## MoSSe, nanosheet, two layers, parallel, S over a hollow
PBE+D3(BJ) results
calculated min. direct gap: 0.979 eV

## FePtPdNi (Pmmm)
r2SCAN+rVV10 results
remark: doubtful: it includes the strain energy of another functional's geometry
ΔEf: -0.2 eV atom⁻¹

## ordered Hf0.25Zr0.75C (Cmmm, orthorhombic)
r2SCAN results
ΔEf: -1.1 eV atom⁻¹

## tetragonal WSi2 (I4/mmm, tetragonal)
PBE results
cell volume per atom: 14 A^3/atom
observed: volume 13.48 Å³/atom (diffraction)

## SnSb2Te4, sheet, two layers, parallel, Te over a deeper Te
rev-vdW-DF2 results
EA: 4.5 eV

## Cu6PdRhN2 (P4/mmm, tetragonal), 1 + 1 superlattice
MACE-MPA-0 (machine-learned potential) results
cell volume per atom: 12 A^3/atom

## Co2Cu2AlIn (P3m1, trigonal), 2 + 2 superlattice
PBE results
calculated VBM–CBM gap: 0.0 eV

## SnCdSeS (R-3m, rhombohedral), 2 + 2 superlattice
PBEsol results
cell volume per atom: 23 A^3/atom

## ordered In0.5Al0.5Sb (R3m, rhombohedral)
r2SCAN results
cell volume per atom: 32 A^3/atom

## AgSn (R-3m, rhombohedral)
PET-OMat-S (machine-learned potential) results
ΔEf: 0.0 eV atom⁻¹

## cubic Laves phase HfZn2
PET-MAD-S 1.6 (machine-learned potential) results
cell volume per atom: 16 A^3/atom
observed: volume 16.34 Å³/atom (diffraction)

## Li2SrTaNbO7 (I4mm, tetragonal), 1 + 1 superlattice
PBE results
ΔEf: -2.8 eV atom⁻¹